Within BLYP, the (11-20) surface of PbSnTe2 in R-3m (9.2 Å film) is found to have an ionization energy of 4.4 eV.
Within DFT (r2SCAN), 6R-CaSi₂ in R3̄m (remark: doubtful: it includes the strain energy of another functional's geometry) is found to have an energy of formation of -0.4 eV/atom. In experiments on CaSi2 (R-3m), the formation enthalpy is -113.4 kJ/mol (6-layer polytype, powder, 298 K, Knudsen effusion mass spectrometry and microbalance).
A B(Si)⁰ center in Ti₆BSi₂ in P6̄2m (pure-element reservoirs, 27-atom supercell) was studied in LAK (remark: doubtful: it includes the strain energy of another functional's geometry), where its defect formation energy equals 1.5 eV.
Within DFT (PBE), the (001) surface plane of ε-Bi₂O₃ in Pccn (8.4 Å thick film) (remark: doubtful: it includes the strain energy of another functional's geometry) is found to have a surface energy of 0.9 J/m2.
Within SevenNet-l3i5 (machine-learned potential), a V(Se)⁰ center (site 1 of 2) in GeSSe in P3m1 (pure-element reservoirs, 24-atom supercell) (remark: doubtful: it includes the strain energy of another functional's geometry) is found to have a defect formation energy of 0.3 eV.
Within DFT (LDA), the (100) surface plane of TiW in Cmmm (6.3 Å thick film) is found to have a work function of 4.1 eV.
A Cd(Al) center in AgAlO₂ in P6₃/mmc (1-in-8 replacement) was studied in MACE-MPA-0 (machine-learned potential), where its substitution energy equals 6.9 eV.
Li₄Fe₄S₄TeSe₃ in P3m1 was studied in DFT (PBEsol), where its density of states within about 0.4 eV of the Fermi level equals 0.624 states/eV per atom.
Within RPBE, KNaBi₈O₁₂I₂ in Immm (remark: doubtful: it includes the strain energy of another functional's geometry) is found to have an energy of formation of -0.9 eV/atom.
Within DFT (r2SCAN), CrNbC₂ in P6̄m2 is found to have a volume of 10 Å³/atom.
Within DFT (LDA), a neutral Co-on-Pd antisite in Fe4Co3Pd in Im-3m (32-atom cell, from the pure elements) is found to have a defect formation energy of -1.0 eV.
Within AM05, a (110) thin film of ScAu₂In (thickness ≈ 7 Å) (remark: doubtful) is found to have a density of states within about 0.2 eV of the Fermi level of 0.630 states/eV per atom.
Mg2SiO4 in P-3m1 was studied in HSEsol, where its computed widest gap near the Fermi level equals 6.484 eV and its computed gap between filled and empty levels equals 6.484 eV. When Mg2SiO4 (forsterite, Pnma) is measured, the band gap is 8.7 eV (300 K, normal-incidence specular reflectance).
The (100) surface plane of ferroelectric orthorhombic ZrO₂ (5.3 Å thick film) was studied in DFT (PBE), where its mean distance to the nearest neighbour equals 2.019 Å, its distance between the film's outermost nuclei equals 4.550 Å and its shortest distance between two atoms equals 2.014 Å.
Within PBE+D3, a two-dimensional (2D) nanosheet of In₃Sb₃Se₄S₂Te₃ (remark: doubtful) is found to have an electron affinity of 5.0 eV.
Within rSCAN, a sheet of tolbachite (CuCl2) in C2/m (1 layer) is found to have a net moment of 0.3 μB/atom.
Within PET-MAD-S 1.6 (machine-learned potential), a Sᵢ⁰ center in PbCdSSe in R3m (pure-element reservoirs, 28-atom supercell) (remark: doubtful: it includes the strain energy of another functional's geometry) is found to have a defect formation energy of 1.2 eV.
Within optB86b-vdW, an As(Se) center (next to 3 Ta) in TaMoSe₄ in P6̄m2 (1-in-16 replacement) is found to have a density of states within about 0.4 eV of the Fermi level of 0.385 states/eV per atom.
Within DFT (r2SCAN), SnSiGe₂O₈ in Immm is found to have a bulk modulus of 240 GPa.
TiVC2 in R-3m was studied in DFT (PBE), where its density of states within about 0.4 eV of the Fermi level equals 0.402 states/eV per atom.
A neutral Cd vacancy in KCdCl3 in Pm-3m (40-atom cell, from the pure elements) was studied in DFT (PBE) (remark: doubtful: it includes the strain energy of another functional's geometry), where its defect formation energy equals 4.4 eV.
orthorhombic SrHfO₃ in Pnma was studied in DFT (r2SCAN), where its lattice constant a equals 5.798 Å, its lattice constant b equals 8.164 Å and its lattice constant c equals 5.769 Å. When it is measured, a = 4.069 Å (perovskite, pseudocubic cell, on the paper's own axes).
A two-dimensional (2D) nanosheet of Sn₂Ge₂S₅Se₃ was studied in hybrid DFT (HSE06) (remark: doubtful), where its electron affinity equals 5.2 eV.
Within DFT (LDA), Sb₂O₂BrI in P4mm is found to have a computed band gap of 1.1 eV.